TaNBr [R3m], pressure: 1 GPa
functional: optB88-vdW
mean density of states in a window of roughly ±0.2 eV centred on EF: 0.615 states/eV per atom

hcp Zn [P63/mmc], -1% uniaxial strain along [0001]
functional: DFT-PBEsol
mean density of states in a window of roughly ±0.2 eV centred on EF: 0.178 states/eV per atom
average band velocity magnitude at EF: 14.62 10⁵ m/s
E(ε) − E(0): 0.834 meV per atom
uniaxial stress σ (positive in tension): -1.449 GPa

BaTi2HfO6 [R32], pressure: 9 GPa
functional: DFT-PBE
mean density of states in a window of roughly ±0.2 eV centred on EF: 0.412 states/eV per atom
spin polarization near EF: 34.47 %
largest atomic spin magnetic moment: 0.466 μB

tetragonal rutile vanadium dioxide
functional: PBEsol+U
remark: doubtful: the run may have ended in a false, metastable or unconverged electronic or spin state
mean density of states in a window of roughly ±0.2 eV centred on EF: 0.534 states/eV per atom
spin polarization near EF: 100 %
largest atomic spin magnetic moment: 1.179 μB

AuCuSn2 [P-3m1], -1.6% biaxial strain in the (10-10) plane
functional: DFT-PBE
mean density of states in a window of roughly ±0.2 eV centred on EF: 0.336 states/eV per atom
average band velocity magnitude at EF: 11.08 10⁵ m/s
E(ε) − E(0): 3.131 meV per atom
mean in-plane stress σ∥ (positive = tensile): -1.594 GPa

NbWAl6 [Cmmm]
functional: rSCAN
mean density of states in a window of roughly ±0.2 eV centred on EF: 0.353 states/eV per atom

CoPt [P4/mmm], cell parameters taken from PdPt
functional: MS2
mean density of states in a window of roughly ±0.2 eV centred on EF: 0.732 states/eV per atom
average band velocity magnitude at EF: 5.000 10⁵ m/s
spin polarization near EF: -43.75 %
largest atomic spin magnetic moment: 2.130 μB
expt.: CoPt (P4/mmm): ordered moment = 1.7 μB (for Co, on a powder)

Ni3Cu3Sn2 [R-3m]
functional: revPBE
mean density of states in a window of roughly ±0.2 eV centred on EF: 0.432 states/eV per atom

TiNb4Ru5 [P4/mmm], +1.8% shear strain between [001] and [100]
functional: rSCAN
mean density of states in a window of roughly ±0.2 eV centred on EF: 0.987 states/eV per atom

Fe2Co2Pd [R3m]
functional: DFT-PBEsol
remark: doubtful: two programs disagree under PBEsol
mean density of states in a window of roughly ±0.2 eV centred on EF: 1.041 states/eV per atom
spin polarization near EF: -66.12 %

CeIr5 [P6/mmm]
functional: DFT (LDA)
mean density of states in a window of roughly ±0.2 eV centred on EF: 1.272 states/eV per atom

TiBiFe2O6 [R3], +3% isotropic strain within the (0001) plane
functional: DFT-PBEsol
remark: doubtful: the average over energy may be far from the value at the Fermi level itself, and can even change the other way
mean density of states in a window of roughly ±0.2 eV centred on EF: 0.745 states/eV per atom

Cu3Co [Cmmm]
functional: DFT (LDA)
remark: doubtful
mean density of states in a window of roughly ±0.2 eV centred on EF: 0.725 states/eV per atom

NbWSe2S2 [P3m1]
functional: GFN1-xTB (tight binding)
mean density of states in a window of roughly ±0.2 eV centred on EF: 0.770 states/eV per atom

CaMoSe2Cl [I-4m2], cell parameters taken from CaMoS2Cl
functional: DFT-r2SCAN
mean density of states in a window of roughly ±0.2 eV centred on EF: 0.491 states/eV per atom

NiRu [P4/mmm]
functional: DFT (LDA)
mean density of states in a window of roughly ±0.2 eV centred on EF: 1.271 states/eV per atom
average band velocity magnitude at EF: 4.022 10⁵ m/s

V2TiC3 [P-3m1], cell parameters taken from Ta2TiC3
functional: DFT-PBE
mean density of states in a window of roughly ±0.2 eV centred on EF: 0.516 states/eV per atom

rock-salt SiC [Fm-3m]
functional: TPSS
mean density of states in a window of roughly ±0.2 eV centred on EF: 0.122 states/eV per atom

hafnium nitride [P6_3/mmc]
functional: SCAN
mean density of states in a window of roughly ±0.2 eV centred on EF: 0.246 states/eV per atom

HfTi2TaSi4 [Pmmm]
functional: DFT-PBE
mean density of states in a window of roughly ±0.2 eV centred on EF: 0.588 states/eV per atom

VMoN2 [Pmm2]
functional: LAK
mean density of states in a window of roughly ±0.2 eV centred on EF: 0.468 states/eV per atom
average band velocity magnitude at EF: 3.955 10⁵ m/s

CrTiCN [P4/mmm], -3% uniaxial strain along [100]
functional: DFT-r2SCAN
remark: not the ground state
mean density of states in a window of roughly ±0.2 eV centred on EF: 0.229 states/eV per atom
average band velocity magnitude at EF: 3.735 10⁵ m/s
spin polarization near EF: 51.60 %
largest atomic spin magnetic moment: 2.260 μB

NiAl [P4/mmm], on the lattice of TiAl
functional: DFT-PBE
mean density of states in a window of roughly ±0.2 eV centred on EF: 0.680 states/eV per atom
average band velocity magnitude at EF: 4.371 10⁵ m/s
polycrystalline shear modulus in the Voigt-Reuss-Hill approximation: 22.02 GPa
aggregate Young's modulus Y (VRH): 52.38 GPa
c11: 116.4 GPa
c12: -1.60 GPa
expt.: unstrained NiAl (Pm-3m): shear modulus = 71.5 GPa (polycrystal, 295 K); unstrained NiAl (Pm-3m): Young's modulus = 190 GPa

Sn2C [Imma], cell parameters taken from Ge2C
functional: DFT-PBE
mean density of states in a window of roughly ±0.2 eV centred on EF: 0.392 states/eV per atom